Computed values

| Formula | Space group | Case | Theory | Remark | Result | experiment |
|---|---|---|---|---|---|---|
| GeSiO4 | C2 | - | PBE | - | lattice parameter a 5.169 angstrom; lattice parameter b 8.802 angstrom; lattice parameter c 8.530 angstrom; calculated density 2.823 g/cm^3; ⟨d_NN⟩ 1.665 angstrom; β (conventional cell) 92.81 degrees | - |
| Sn2SSe | - | free-standing 2D crystal | HSE06@PBE | - | calculated minimum direct energy gap 1.389 eV | - |
| Hf3TiS8 | P2/m | +1.5% biaxial strain in the (001) plane | PBE+D3(BJ) | - | distance from hafnium to the furthest atom in its first coordination sphere 2.543 angstrom; (001) out-of-plane strain -0.600 % | - |
| InP | P63/mmc | - | LDA | - | bulk modulus 85 GPa | InP (cubic, F-43m): bulk modulus 71 GPa |
| LaAl2Zn2 | P-3m1 | - | WC | - | mean density of states in a window of roughly ±0.2 eV centred on E_F 0.759 states/eV per atom | - |
| TaSnSe4 | P2/m | +1.5% uniaxial strain along [001] | LDA | doubtful: it includes the strain energy of another functional's geometry | strain energy 2.517 meV atom⁻¹ | - |
| MgSnO2 | P4mm | - | rev-vdW-DF2 | - | formation enthalpy -1.93 eV per atom | - |
| GaAlN2 | P3m1 | - | PBEsol | - | m_e* 0.24 m0 | - |
| zirconium ditelluride | P-3m1 | +3% biaxial strain in the (0001) plane | PBE+D3(BJ) | - | volume per atom 29.7 Å³ per atom | - |
| β-iron monoboride | Pnma | -2% biaxial strain in the (001) plane | PBE | - | mean density of states in a window of roughly ±0.2 eV centred on E_F 0.802 states/eV per atom; near-E_F spin polarization -73.27 %; largest on-site spin moment 1.199 μB; ⟨σ_∥⟩ (tension positive) -10.43 GPa | unstrained FeB (Pnma): ordered moment 1.1 μB (for Fe, 4 K, magnetisation) |
| LaSbN2Br2 | Pmm2 | - | PET-OMat-S (machine-learned potential) | doubtful: it includes the strain energy of another functional's geometry | formation enthalpy -0.60 eV per atom | - |
| fluorite-type lutetium dihydride | Fm-3m | - | PBEsol+D3(BJ) | - | mean density of states in a window of roughly ±0.2 eV centred on E_F 0.187 states/eV per atom; Fermi velocity averaged over the Fermi surface 7.319 10⁵ m/s | - |
| nickel monoboride | Pnma | - | AM05 | - | mean density of states in a window of roughly ±0.2 eV centred on E_F 0.397 states/eV per atom | - |
| GaIn2BN4 | Cm | - | GFN1-xTB (tight binding) | - | volume per atom 13.1 Å³ per atom | - |
| MnFePt2 | Pmmm | - | PBEsol | - | lattice parameter a 2.725 angstrom; lattice parameter b 3.662 angstrom; lattice parameter c 5.446 angstrom; calculated density 15.31 g/cm^3; ⟨d_NN⟩ 2.654 angstrom | - |
| LiNbO3-type InFeO3 | R3c | - | r2SCAN | not the ground state | volume per atom 11.5 Å³ per atom | InFeO3 (P63/mmc): volume 11.67 Å³/atom (296 K, diffraction) |
| SnSi2O6 | C2 | - | PET-MAD-S 1.6 (machine-learned potential) | - | volume per atom 14.3 Å³ per atom | - |
| SnHgS2 | P4/mmm | - | vdW-DF-C09 | - | mean density of states in a window of roughly ±0.2 eV centred on E_F 0.217 states/eV per atom | - |
| ScIn3Al2N6 | Cm | - | PBEsol | - | m_e* 0.18 m0 | - |
| 2H-gallium phosphide | - | - | MACE-MPA-0 (machine-learned potential) | - | lowest ω_opt(Γ) (< 0 if imaginary) 83.63 cm-1 | - |
| MgZnPI | - | free-standing 2D crystal, +3% uniaxial strain in its plane, at right angles to a shortest lattice vector | HSE06@PBE | doubtful | valence band maximum below the vacuum level 3.64 eV | - |
| TaSi3C2Ge2 | P3m1 | at 6 GPa | GFN1-xTB (tight binding) | - | volume per atom 14.3 Å³ per atom | - |
| wurtzite cadmium sulfide | - | -1.6% biaxial strain in the (0001) plane | LDA | - | lowest ω_opt(Γ) (< 0 if imaginary) 39.13 cm-1 | - |
| CuAgCr2Ti2S8 | Imm2 | +1% uniaxial strain along [100] | CHGNet 0.3.0 (machine-learned potential) | - | strain energy 0.389 meV atom⁻¹; σ_uniaxial (tensile > 0) 0.716 GPa | - |
| BaMn2Ga2O6 | I-42m | - | r2SCAN | - | largest on-site spin moment 4.490 μB | - |
| ZrMoS4 | - | free-standing 2D crystal, +1% biaxial strain in its plane | RPBE | - | work function φ 6.06 eV | - |
| InGaSc2N4 | R3m | +3% biaxial strain in the (0001) plane, other dimensions held | PBE | - | ⟨d_NN⟩ 2.102 angstrom; minimum distance from Ga to its nearest neighbors 1.969 angstrom; distance from gallium to the furthest atom in its first coordination sphere 2.132 angstrom | - |
| silver gallium sulfide | Pmn21 | - | PBEsol | - | volume per atom 21.5 Å³ per atom | AgGaS2 (I-42d): volume 21.15 Å³/atom (diffraction) |
| indium monotelluride | C2/m | - | PBE+D3(BJ) | - | bulk modulus 30 GPa | InTe (I4/mcm): bulk modulus 28.7 GPa (high-pressure diffraction) |
| LiGeNbO5 | Pnma | -1.5% uniaxial strain along [100] | PBE | doubtful | hole effective mass (harmonic mean over directions) 2.646 m0 | - |
| cubic strontium zirconate | - | - | LAK | - | Poisson's ratio (Hill) 0.256; longitudinal wave speed c_L in a polycrystal 7.488 km s⁻¹; v_t (polycrystal) 4.291 km s⁻¹; Debye temperature from elastic wave velocities 581.2 K | SrZrO3 (Pnma): Poisson's ratio 0.25 |
| GST124 | - | free-standing 2D crystal, +1% uniaxial strain along a shortest lattice vector | PBE | - | E_vac − E_CBM 4.21 eV | - |